Simulation summary

orthorhombic VRuNiSi3 (Pmm2) | HSE06 | density of states within about 0.2 eV of the Fermi level: 0.336 states/eV per atom
tetragonal YPt5As (P4/mmm) | OFR2 | density of states within about 0.2 eV of the Fermi level: 0.281 states/eV per atom
delafossite PdCoO2 (R-3m), [0001] axis strained by +2%, remaining dimensions unchanged | r2SCAN+SOC | density of states within about 0.2 eV of the Fermi level: 0.139 states/eV per atom
InAlTe2 (R3m) | HSE06 | density of states within about 0.2 eV of the Fermi level: 0.147 states/eV per atom
Hf4FeIr3 (I4/mmm) | PBEsol | density of states within about 0.2 eV of the Fermi level: 0.708 states/eV per atom | spin polarisation near the Fermi level: 8.29 % | elastic constant C11: 263.6 GPa | elastic constant C12: 127.7 GPa | elastic constant C13: 200.0 GPa | elastic constant C33: 205.2 GPa
tetragonal Ba5Si (P4/mmm) | TPSS | density of states within about 0.2 eV of the Fermi level: 1.450 states/eV per atom
rhombohedral In3Ga2AsSb4 (R3m), +0.5% equibiaxial strain in (0001) | WC | density of states within about 0.2 eV of the Fermi level: 0.046 states/eV per atom | energy relative to the unstrained cell: 0.468 meV/atom | mean in-plane stress, positive in tension: 0.462 GPa
cubic MgTaCo2 (Fm-3m) | r2SCAN | density of states within about 0.2 eV of the Fermi level: 0.347 states/eV per atom | mean Fermi velocity: 4.441 10⁵ m/s | spin polarisation near the Fermi level: 91.17 % | largest spin moment on one atom: 0.850 μB
rhombohedral WRu4NiAl2 (R-3m), +2.4% equibiaxial strain in (10-10), other strain components zero | PBEsol | density of states within about 0.2 eV of the Fermi level: 0.741 states/eV per atom | energy relative to the unstrained cell: 27.03 meV/atom | mean in-plane stress, positive in tension: 12.70 GPa
monoclinic Fe5CoNi (Cm), -1.5% equibiaxial strain in (100) | optB88-vdW | density of states within about 0.2 eV of the Fermi level: 0.882 states/eV per atom | spin polarisation near the Fermi level: -58.99 % | largest spin moment on one atom: 2.648 μB
orthorhombic Hf3SiO (Cmcm), at the lattice parameters of Ti3SiO | r2SCAN | density of states within about 0.2 eV of the Fermi level: 0.224 states/eV per atom
tetragonal YTiVIr2 (I-4m2), at the lattice parameters of YTiNbIr2 | TM | density of states within about 0.2 eV of the Fermi level: 0.772 states/eV per atom
monoclinic TiZrS2Se2 (C2/m) | rev-vdW-DF2 | density of states within about 0.2 eV of the Fermi level: 0.147 states/eV per atom
CsCl-type IrAl, uniaxially strained by -0.75% along [001] | HSE06 (remark: doubtful: the average over energy may be far from the value at the Fermi level itself, and can even change the other way) | density of states within about 0.2 eV of the Fermi level: 0.152 states/eV per atom
cubic Pd2CuIn (Fm-3m) | BEEF-vdW | density of states within about 0.2 eV of the Fermi level: 0.416 states/eV per atom | mean Fermi velocity: 8.005 10⁵ m/s
MoTa2Nb4 (C2/m), at 9 GPa | MS0 | density of states within about 0.2 eV of the Fermi level: 1.066 states/eV per atom
triclinic LaPtO4 (P-1), at the lattice parameters of LaNiO4 | optB88-vdW | density of states within about 0.2 eV of the Fermi level: 0.563 states/eV per atom
rhombohedral MoSe2 (R-3m), at the lattice parameters of SnSe2 | rev-vdW-DF2 | density of states within about 0.2 eV of the Fermi level: 1.176 states/eV per atom | spin polarisation near the Fermi level: -1.39 % | largest spin moment on one atom: 0.379 μB
cubic RhPtNiGa (F-43m), +1.5% equibiaxial strain in (110) | PBEsol | density of states within about 0.2 eV of the Fermi level: 1.154 states/eV per atom | mean Fermi velocity: 1.887 10⁵ m/s | spin polarisation near the Fermi level: -64.70 % | largest spin moment on one atom: 0.580 μB | magnetocrystalline anisotropy (positive for an easy axis): 0.013 meV/atom | magnetocrystalline anisotropy per volume (positive for an easy axis): 0.162 MJ/m³
tetragonal Sc4BSb2 (I4/mmm) | SCAN+rVV10 | density of states within about 0.2 eV of the Fermi level: 0.657 states/eV per atom
tetrataenite (NiFe), +3.38% [001]/[100] shear strain | PBEsol | density of states within about 0.2 eV of the Fermi level: 0.648 states/eV per atom | mean Fermi velocity: 4.482 10⁵ m/s | spin polarisation near the Fermi level: -31.36 % | largest spin moment on one atom: 2.531 μB | energy relative to the unstrained cell: 5.648 meV/atom | shear stress: 4.927 GPa; vs lab value: unstrained NiFe (alloy, Fm-3m): ordered moment 2.6 μB (for Fe, neutron diffuse scattering)
orthorhombic Nb4Mo3Ru (Pmmm), +1% equibiaxial strain in (001) | PBEsol | density of states within about 0.2 eV of the Fermi level: 0.599 states/eV per atom | energy relative to the unstrained cell: 3.560 meV/atom | mean in-plane stress, positive in tension: 3.543 GPa
hexagonal Ti2Sn (P6_3/mmc), uniaxially strained by +3% along [11-20] | LDA | density of states within about 0.2 eV of the Fermi level: 0.723 states/eV per atom
hexagonal CaZnSi (P6_3/mmc), -2.25% equibiaxial strain in (0001) | HSE06 | density of states within about 0.2 eV of the Fermi level: 0.150 states/eV per atom